ilmenite-type MgGeO3 (R-3): theory against experiment

### Density
| source | value | notes |
|---|---|---|
| HSE06 | 4.977 g/cm³ | calculated |
| PBE | 4.769 g/cm³ | calculated |
| r²SCAN+U | 4.96 g/cm³ | calculated |
| r²SCAN0 | 5.09 g/cm³ | calculated |
| HSE06+D3 | 5.09 g/cm³ | calculated |
| rev-vdW-DF2 | 4.866 g/cm³ | calculated |
| optB86b-vdW | 4.87 g/cm³ | calculated |
| r²SCANh | 5.01 g/cm³ | calculated |
| PBE0 | 4.98 g/cm³ | calculated |
| LDA | 5.065 g/cm³ | calculated |
| r²SCAN | 4.96 g/cm³ | calculated |
| r²SCAN+D3(BJ) | 5.015 g/cm³ | calculated |
| r²SCAN+rVV10 | 5 g/cm³ | calculated |
| PBEsol | 4.923 g/cm³ | calculated |
| experiment | 4.97 g/cm³ | ilmenite |

### Bulk modulus
| source | value | notes |
|---|---|---|
| PET-MAD-S 1.6 (machine-learned potential) | 181.2 GPa | calculated |
| AFQMC on the volume (with the RPA's size correction) | 186 GPa | calculated |
| r²SCAN+U | 188 GPa | calculated |
| r²SCAN | 188 GPa | calculated |
| HSE06 | 188.6 GPa | calculated |
| the RPA on the bulk modulus (on r²SCAN's orbitals) | 193 GPa | calculated |
| PBE | 163.7 GPa | calculated |
| PET-OMat-S (machine-learned potential) | 163.2 GPa | calculated |
| LDA | 183.8 GPa | calculated |
| PET-MAD-S 1.6+D3(BJ) (machine-learned potential) | 186 GPa | calculated |
| PBEsol | 177.8 GPa | calculated |
| r²SCAN+rVV10 | 192 GPa | calculated |
| SevenNet-0 (machine-learned potential) | 168.8 GPa | calculated |
| r²SCAN+D3(BJ) | 193 GPa | calculated |
| experiment | 195 GPa | ilmenite, powder, isothermal, diamond anvil cell XRD |
| experiment | 187 GPa | ilmenite |
| experiment | 180 GPa | single crystal, high-pressure single-crystal X-ray diffraction |

### Thermal expansion at 300 K
| source | value | notes |
|---|---|---|
| fully quasi-harmonic phonons in HSE06 (with r²SCAN's k-mesh correction) | 7.5 10⁻⁶/K | calculated |
| r²SCAN, quasi-harmonic to first order | 7.3 10⁻⁶/K | calculated |
| r²SCAN | 7.4 10⁻⁶/K | calculated |
| PET-OMAD-S (machine-learned potential) | 7.323 10⁻⁶/K | calculated |
| first-order quasi-harmonic phonons in HSE06 (with r²SCAN's k-mesh correction) | 7.3 10⁻⁶/K | calculated |
| a learned potential, quasi-harmonic to first order, on a structure that the potential relaxed and DFT didn't | 6.8 10⁻⁶/K | calculated |
| PBEsol | 7.49 10⁻⁶/K | calculated |
| experiment | 7.77 10⁻⁶/K | 333 K, X-ray powder diffraction |